Computed values

Crystal; Space group; Case; Theory; Remark; Computed band gap [eV]; lab value
monoclinic HfO₂; P2₁/c; -; HSE06; -; 5.7; band gap 5.7 eV (monoclinic)
HfNbO₄; I4₁md; -; GGA-PBEsol; -; 0.0; -
BaPSe₃; P2₁/c; keeping the BaPS₃ lattice; GGA-PBE; -; 2.0; -
InSbSTe2; -; sheet, on the lattice of BiSbSTe2; LDA; -; 0.2; -
CdZnS2; Ima2; -4.5% biaxial strain in the (100) plane; HSE06@PBE; -; 2.4; -
Y₃TiO₆; P-62m; +0.75% (0001) biaxial strain; GGA-PBEsol; -; 0.0; -
Ge2O3; Cmcm; -; GGA-PBE; -; 2.3; -
Ga₆TeS₂Se₃; P321; -3.6% (0001) biaxial strain; HSE06@PBE; -; 2.1; -
SbF₃; Fm-3m; -; HSE06@PBE; -; 5.3; SbF3 (Ama2): optical gap 4.3 eV (UV-vis-NIR absorption edge)
ordered Ge₀.₅Si₂.₅N₄; I-4; -; GFN1-xTB (tight binding); -; 3.7; -
rock-salt CaSe; Fm-3m; -; r2SCANh+D4+SOC; -; 3.0; band gap 3.85 eV (NaCl type, single crystal, 2 K, indirect, X conduction band to Gamma valence band)
BaSb2Te4; -; sheet, on the lattice of PbSb2Te4; GGA-PBEsol; -; 0.9; -
InAlO₃; R3c; -2% (0001) biaxial strain; GGA-PBEsol; -; 2.4; -
ZrSn₃S₈; R-3m; uniaxially strained by +0.8% along [0001]; HSE03; -; 1.3; -
KAg₃Se₂; C2/m; -1.5% (010) biaxial strain; revPBE+D3(BJ); doubtful: the gap is so narrow that the bands may be crossed or inverted; 0.1; unstrained KAg3Se2 (C2/m): optical gap 1.0 eV (roughly, an indirect gap, at an unstated temperature, by UV–vis spectroscopy)
2H delafossite CuGaO₂; -; -; GW (G₀W₀@PBEsol); -; 2.1; CuGaO2 (delafossite): optical gap 3.6 eV (direct absorption edge)
ScVGaAs; Pmn21; at 16 GPa; GGA-PBE; -; 0.0; -
LiV2O4; P21/m; -4.5% uniaxial strain along [001]; PBE+rVV10L; -; 0.0; -
MnFeAl₂Sn₂; P-4m2; -3.6% (001) biaxial strain; r2SCAN+rVV10; -; 0.0; -
SrAs₂O₆; P-31m; at a pressure of 2 GPa; GW (G₀W₀@PBE); -; 6.3; -
ordered W₀.₇₅Mo₀.₂₅S₂; Pmm2; -; GLLB-SC; -; 1.3; W0.75Mo0.25S2 (alloy, P63/mmc): band gap 2.27 eV (1 layer, 300 K, scanning tunnelling spectroscopy)
Mg₂AuCd; Fm-3m; -; LDA; -; 0.0; -
ordered Ga₀.₂₅Al₀.₇₅N; Cm; -; HSE06@PBE; -; 4.9; Ga0.25Al0.75N (alloy, wurtzite, P63mc): band gap 5.25 eV (film, 300 K, deep-UV photoluminescence)
AlGa3O6; R3; -1.5% biaxial strain in the (0001) plane; HSE06@PBE; -; 4.9; Al0.5Ga1.5O3 (alloy, monoclinic beta, C2/m): band gap 5.15 eV (film, XPS energy loss onset)